DFT results

Within GGA-PBEsol, the (100) surface plane of Pd8Au in I4/mmm (thickness t = 16.5 Å) is found to have a theoretical band gap Eg of 0.00 eV.

Hf2ZrTiTe8 in C2/m was studied in r2SCAN+rVV10, where its mean atomic volume equals 30.0 A^3/atom.

The W_Hf defect in Hf2NbMo3 in R-3m (1 out of 8) was studied in r²SCAN, where its a equals 5.327 Å, its unit-cell edge length c equals 13.27 Å, its avg. dopant–NN distance (16 neighbors) equals 3.157 Å and its relative change in volume per atom equals -1.249 %.

The Ta_Hf defect (site 2 of 2) in Hf2ZrVN4 in R3m (1 out of 8) was studied in PET-OMat-S (machine-learned potential) (remark: doubtful: the cells may differ in a second way, such as a distortion that only some of them made, so their differences needn't come from the stated change), where its ΔE_sub equals 1.56 eV.

Ti substituting for Nb (next to 4 Nb and 8 Pt) in Nb4RhPt3 in P4/mmm (1 in 16) was studied in GGA-PBEsol, where its N(E) within ~0.4 eV of EF equals 0.700 states/eV per atom.

Within GGA-PBEsol, the (100) surface plane of TiAl2 in Pmmn (thickness t = 7.7 Å) is found to have a work function of 3.82 eV.

Within GGA-PBEsol, the Cu_Pd defect in SrPdAuGa2 in Cmme (1 out of 6) is found to have an a of 6.296 Å, a b lattice parameter of 6.269 Å, a unit-cell edge length c of 10.22 Å, an avg. dopant–NN distance (4 neighbors) of 2.434 Å and a relative change in volume per atom of -0.172 %.

Within AM05, Lu substituting for La (next to 4 Ag and 8 Si) in La2AgSi3 in Fmmm (1 in 8) is found to have a N(E) within ~0.4 eV of EF of 0.401 states/eV per atom.

A neutral Pt-on-Ca antisite in CaPt2O4 in P42/mmc (28-atom cell, from the pure elements) was studied in r2SCAN+SOC (remark: doubtful: it includes the strain energy of another functional's geometry), where its ΔEf equals 7.75 eV.

The (100) surface plane of ZrPd7As2 in I4/mmm (thickness t = 4.0 Å) was studied in GGA-PBEsol, where its theoretical band gap Eg equals 0.00 eV.

Within r2SCAN+SOC, the Sn_Al defect (site 1 of 4) in Al2BP3 in Cm (1 out of 24) is found to have a theoretical widest gap in the density of states around EF of 1.264 eV and a theoretical E_LUMO − E_HOMO of 0.000 eV.

The (010) surface of Rh4NiZn in C2/m (15.7 Å film) was studied in r2SCAN+rVV10, where its E_surf equals 2.99 J/m².

Mo3RuN4 in P-6m2 was studied in r²SCAN, where its ΔHf equals -0.25 eV atom⁻¹.

Within mBEEF, CeAgGe in P63mc is found to have a max. atomic spin moment ms of 0.915 Bohr magnetons. As measured, it has an ordered moment of 1.6 μB (for Ce, neutron powder diffraction).

Ge substituting for Mn (6-fold site) in FeMn2S4 in Cm (1 in 8) was studied in r²SCAN, where its N(E) within ~0.4 eV of EF equals 0.292 states/eV per atom, its spin polarization near EF equals 34.12 %, its total spin moment per cell equals 1.923 Bohr magnetons and its max. atomic spin moment ms equals 4.175 Bohr magnetons.

Within HSE06, TaNiGa in I4mm is found to have a theoretical band gap Eg of 0.00 eV.

Within LDA, the Al_Zn defect in La6ZnBi2 in P-62m (25% Al doping) is found to have a N(E) within ~0.4 eV of EF of 1.312 states/eV per atom.

Mg6AuZn in I4/mmm was studied in HSE06, where its N(E) within ~0.2 eV of EF equals 0.291 states/eV per atom.

CsI2 in C2/m was studied in HSE06, where its compression modulus equals 7 GPa.

Ga substituting for Cd in AgCuCdGeSe4 in I-4 (1 in 4) was studied in r2SCAN+rVV10+SOC (remark: doubtful: it includes the strain energy of another functional's geometry), where its ΔE_sub equals 0.67 eV.

A neutral P vacancy in RbKAgP in P21/m (32-atom cell) was studied in LDA (remark: doubtful), where its total spin moment per cell equals 0.001 Bohr magnetons and its max. atomic spin moment ms equals 0.000 Bohr magnetons.

Within r²SCAN, the Sn_Ga defect (site 1 of 2) in defect chalcopyrite manganese gallium sulfide (1 out of 10) is found to have a ΔE_sub of 1.86 eV.

Within rVV10, the As_Te defect (site 2 of 3) in molybdenum(IV) telluride in P-6m2 (2.38% As doping) (remark: doubtful: the moment doesn't fit the electron count, so bands are partly filled on this k-mesh) is found to have a theoretical widest gap in the density of states around EF of 0.644 eV and a theoretical E_LUMO − E_HOMO of 0.000 eV. Experiment gives undoped MoTe2 (2H) a band gap of 1.0 eV (indirect).

Within MACE-MPA-0 (machine-learned potential), TaNb3N4O4 in Cm is found to have a compression modulus of 192 GPa.